Crystal; Symmetry; Case; Functional; Result; experiment
wurtzite AlN; #186; Ru-for-Al substitution, 1 in 36; r2SCAN; substitution energy 6.97 eV; -
NdRh2Ge2; I4/mmm; -; PBEsol+SOC; net moment 0.69 μB per atom; saturation moment per atom = 0.518 μB (in a saturating field, 4.2 K, extraction magnetometry)